Computed values

* CaGeO3 perovskite (Pnma): vdW-DF3-opt2 theoretical E<sub>gap</sub> 2.26 eV
* potassium yttrium fluoride (K<sub>3</sub>YF<sub>6</sub>) (P2<sub>1</sub>/c, no. 14): r2SCAN0 theoretical E<sub>gap</sub> 9.98 eV
* barium ytterbium copper oxide (BaYb<sub>2</sub>CuO<sub>5</sub>) (Pnma, no. 62): B3LYP theoretical E<sub>gap</sub> 3.02 eV
* potassium copper thorium sulfide (K<sub>3</sub>Cu<sub>3</sub>Th<sub>2</sub>S<sub>7</sub>) (Cmcm, no. 63): HSE06+D3 theoretical E<sub>gap</sub> 2.36 eV [experimental value: optical gap 2.49 eV (at an unstated temperature, by optical spectroscopy)]
* Ca3WO6 (P21/c): HSE06, corrected for spin-orbit coupling theoretical E<sub>gap</sub> 4.70 eV [experimental value: band gap 3.6 eV (powder, diffuse reflectance)]
* CaTi2O4-type MgCr<sub>2</sub>O<sub>4</sub>: LDA theoretical E<sub>gap</sub> 0.96 eV [experimental value: MgCr2O4 (Fd-3m): band gap 2.98 eV (nanostructure)]
* CeWO<sub>4</sub>Cl (Pc, no. 7): B3LYP theoretical E<sub>gap</sub> 3.42 eV
* Rb(H2SeO3)(HSeO3) (P212121), on the r2SCAN structure: G0W0@HSE06 theoretical E<sub>gap</sub> 7.52 eV [experimental value: optical gap 4.84 eV (single crystal, 293 K, optical absorption edge)]